Computed values

At the SevenNet-l3i5 (machine-learned potential) level, CaCoRuSiGe [P4mm, no. 99] (2 + 2 superlattice) shows a mean atomic volume of 16.9 Å³ per atom.
At the DD-r2SCANH level, the strontium magnesium oxide SrMgO4 [C2, no. 5] shows a calculated band gap of 6.52 eV.
According to PET-OMat-S (machine-learned potential), intermetallic Be4CoAl [F-43m, no. 216] has a longitudinal wave speed c_L in a polycrystal of 9.459 km/s, a polycrystalline transverse sound velocity of 6.180 km/s and a Debye temperature from elastic constants of 974.9 K.
According to r²SCAN, the manganese iron cobalt silicide MnFeCo2Si2 [Pmc21, no. 26] (1 + 1 superlattice) has a calculated band gap of 0.00 eV.
According to BEEF-vdW, Sc2Ir4SnGe [P4/nmm] (2 + 2 superlattice) (remark: doubtful: the k-mesh, or the interpolation on it, may be too coarse) has a density of states N(E) averaged over approximately E_F ± 0.4 eV of 0.200 states/eV per atom.
At the r²SCAN level, Ta2Ti2WRu3 [P4/mmm] (4 + 4 superlattice) shows a ΔH_f of -0.48 eV per atom.
At the HSE level, ZnCN2 [R-3m] shows a mean atomic volume of 10.8 Å³ per atom. In experiments on ZnCN2 (I-42d), the volume is 13.16 Å³/atom (293 K, diffraction).
At the HSE level, Ba2HgSn [P4/mmm] shows a calculated band gap of 0.00 eV.
According to r2SCAN+D3(BJ), Zn2SeS [P-4m2, no. 115] (3 + 3 superlattice) has a reciprocal of the direction-averaged inverse hole effective mass of 0.390 m_0.
At the r²SCAN level, Zn4S2SeTe [I-4, no. 82] shows a threshold energy for strong absorption (10 per micrometer) of 3.393 eV, a reflectance (589 nm) of 22.83 %, an optical constant n at 589 nm of 2.828, an optical constant k at λ = 589 nm of 0.069, an optical constant n at 193 nm of 2.185 and an optical constant k at λ = 193 nm of 2.226.
At the MS1 level, intermetallic CdZr3 [I4/mmm, no. 139] (remark: doubtful: it includes the strain energy of another functional's geometry) shows a ΔH_f of -0.12 eV per atom.
At the r²SCAN level, the potassium aluminum indium antimonide K2AlInSb2 [P21/m, no. 11] (4 + 4 superlattice) shows a m_e* of 0.21 m_0.